trigonal MoSiGe (P3_212); PET-OMat-S (machine-learned potential); G_Hill 110.2 GPa; polycrystalline Young's modulus (Hill) 273.1 GPa; elastic stiffness c11 309.8 GPa; elastic stiffness c12 65.10 GPa; elastic stiffness c13 128.2 GPa; elastic stiffness c33 322.0 GPa
rhombohedral Pt3Te2 (R32); MS-B86bl; DOS within ~0.2 eV of EF 0.301 states/eV per atom
cubic CrAg3Se4 (P-43m); BLYP; DOS within ~0.2 eV of EF 0.540 states/eV per atom; spin polarization near EF 53.72 %; maximum local spin moment 1.595 Bohr magnetons
orthorhombic Zn3Se2Te (C222); DFT-PBEsol (remark: doubtful); static εr 11.0
MgZnO2 (Cmmm), at 1.5 GPa; PET-MAD-S 1.6 (machine-learned potential); volume per atom 12.2 A^3/atom
trigonal Al3N2P (P3m1); DFT (r2SCAN); formation energy per atom -0.99 eV atom⁻¹
monoclinic Pt4Si3Ge (Pm), -1% uniaxial strain along [001]; TASK; DOS within ~0.2 eV of EF 0.209 states/eV per atom
monoclinic Cs3Rb5Te4 (Pm); DFT (r2SCAN); mass per unit volume 3.731 g/cm3; average nearest-neighbor distance 3.692 angstrom; length of lattice vector a 9.173 angstrom; length of lattice vector b 5.710 angstrom; lattice parameter c 11.36 angstrom; conventional unit cell angle β 90.45 deg
monoclinic CdPbSe2 (C2/m); PET-OMAD-S (machine-learned potential); volume per atom 25.3 A^3/atom
Au4S4IBr3 (P1); HSE06+D3(BJ); formation energy per atom -0.18 eV atom⁻¹
monoclinic PbBrI (P2_1/m), +2% biaxial strain in the (100) plane; r²SCAN+rVV10; elastic strain energy 2.550 meV per atom; half-trace of the in-plane stress tensor (compression negative) 0.512 GPa
rhombohedral Hg3ZnTe4 (R3m); PBEsol+D3(BJ); computed VBM–CBM gap 0.00 eV
tetragonal Al2SiTe (I-42d); hybrid DFT (HSE06) (remark: without LO-TO splitting); maximum zone-center phonon frequency (no LO-TO splitting) 475 cm-1
orthorhombic LuCN2F (Cmcm); DFT-PBEsol; vt (polycrystal) 2.863 km s⁻¹; elastic Debye temperature θD 424.7 K
KAgTl2O2 (Cm); hybrid DFT (HSE06); volume per atom 22.7 A^3/atom
trigonal PbSn2Se3 (P-3m1); PET-OMAD-S (machine-learned potential); volume per atom 27.0 A^3/atom
tetragonal CaIrRuGe2 (I-4m2); hybrid DFT (HSE06); volume per atom 17.9 A^3/atom
tetragonal SrPbO3 (I4/mcm); DFT (r2SCAN); hole effective mass (harmonic mean over directions) 0.594 m_0; max. Γ phonon freq. (computed cell) 647.6 cm-1
orthorhombic Al3In2NAs4 (Imm2); MACE-MPA-0 (machine-learned potential); bulk modulus B0 71 GPa
β-HgS (F-43m), +1.2% shear strain between [110] and [001]; hybrid DFT (HSE06); computed minimum direct band gap 0.337 eV [measured: HgS (F-43m): optical gap = 0.54 eV (film, absorption edge from transmission and reflection)]
SrB2HfO6 (R-3c); DFT-PBEsol; formation energy per atom -3.01 eV atom⁻¹
tetragonal Li2Cu (P4/mmm), on the lattice of Ag2Cu; hybrid DFT (HSE06); computed VBM–CBM gap 0.00 eV
orthorhombic Ba2SrCa (Pmmm); PET-MAD-S 1.6 (machine-learned potential); wavenumber of the lowest-lying optical phonon at the Brillouin zone centre (negative if imaginary) 35.97 cm-1
monoclinic NaC2N2Br (C2/m); DFT-PBEsol (remark: doubtful); hole effective mass (harmonic mean over directions) 1.554 m_0